DFT results

Task: estimate the PBEsol result for MoTi3C3N in R3m.
Answer: bulk modulus 299 GPa

Q: What does GAM give for B2 InPd ((110) in-plane biaxial strain of +3.6%)?
A: The volume is 19.4 Å³ per atom.

Q: What does LDA give for Cu6Rh in R-3m?
A: The volume is 11.3 Å³ per atom.

Task: estimate the PBEsol result for CoNb2W in R-3m.
Answer: formation energy 0.33 eV per atom

Q: What does PET-OMat-S (machine-learned potential) give for FeUS3 in Cmcm?
A: The volume is 16.7 Å³ per atom.

Q: What does HSE06 give for Bi3La6PS2 in C2/m?
A: The density of states within about 0.4 eV of the Fermi level is 0.315 states/eV per atom.

Task: estimate the PBEsol result for Mn5Fe in P4/mmm (remark: doubtful).
Answer: net magnetic moment 0.06 μB per atom

Task: estimate the HSE06 result for FeTa6Sb2 in P-62m.
Answer: bulk modulus 202 GPa

Q: What does BEEF-vdW give for skippenite (Bi2Se2Te)?
A: The volume is 34.1 Å³ per atom.
Experiment gives Bi2Se2Te (R-3m) a volume of 29.43 Å³/atom (diffraction).

Task: estimate the LAK result for VNbIn2O8 in P2 (in the In2TaNbO8 lattice) (remark: doubtful).
Answer: hole mass (harmonic mean over directions) 1.481 m_e

Q: What does PET-OMAD-S (machine-learned potential) give for CdAlAg10 in C2/m ((010) in-plane biaxial strain of -1.5%)?
A: The volume is 16.5 Å³ per atom.

Q: What does HSE06 give for AlYBaO4 in Imma (in the BaScAlO4 lattice)?
A: The theoretical band gap is 3.78 eV.

Q: What does MS0 give for Ag2CoSc3 in P4/mmm ((001) in-plane biaxial strain of +2.25%)?
A: The net magnetic moment is 0.12 μB per atom.

Task: estimate the rev-vdW-DF2 result for bismuth telluride in C2/m.
Answer: shortest distance from Bi to its first shell of neighbours 2.981 Å and longest distance from Bi to its first shell of neighbours 3.391 Å

Task: estimate the LDA result for C42H24N16Te2 in P-1 (remark: doubtful: the gap is so narrow that the bands may be crossed or inverted).
Answer: theoretical band gap 0.09 eV

Q: What does r2SCAN give for ScZrBi in I4/mmm (-4.5% biaxial strain in the (110) plane)?
A: The lattice constant a is 4.221 Å, the lattice constant c is 15.48 Å, the density is 8.339 g/cm³, the mean distance to the nearest neighbour is 2.879 Å, the shortest distance from Bi to its first shell of neighbours is 2.887 Å and the longest distance from Bi to its first shell of neighbours is 3.121 Å.

Task: estimate the PBEsol result for Co2B in I4/mcm (+1% uniaxial strain along [110]).
Answer: mean transverse strain -0.357 %

Q: What does HSEsol give for CuCa in P63/mmc (in the SrCu lattice)?
A: The theoretical band gap is 0.00 eV.

Task: estimate the MGGAC result for Al2NiB2 in P4/mbm.
Answer: density of states within about 0.2 eV of the Fermi level 0.267 states/eV per atom

Q: What does MACE-MPA-0 (machine-learned potential) give for VTaNb2Ge2 in Immm?
A: The volume is 16.4 Å³ per atom.

Task: estimate the SevenNet-0 (machine-learned potential) result for Hg2ZnS3 in Cc.
Answer: volume 24.6 Å³ per atom

Task: estimate the r2SCAN result for Mn2FePtNi8 in Cm.
Answer: formation energy -0.23 eV per atom

Task: estimate the revTPSS result for bismuthinite (bismuth sulfide) in Pnma (-3% uniaxial deformation along [001]).
Answer: theoretical smallest direct gap 1.350 eV
When Bi2S3 (Pnma) is measured, the smallest direct gap is 1.7 eV (electrodeposited film).

Q: What does r2SCAN give for LaYSbBi in R3m (+1% uniaxial strain along [11-20])?
A: The lattice constant a is 4.560 Å, the lattice constant c is 22.19 Å, the density is 6.921 g/cm³, the mean distance to the nearest neighbour is 3.180 Å, the shortest distance from Bi to its first shell of neighbours is 3.182 Å and the longest distance from Bi to its first shell of neighbours is 3.303 Å.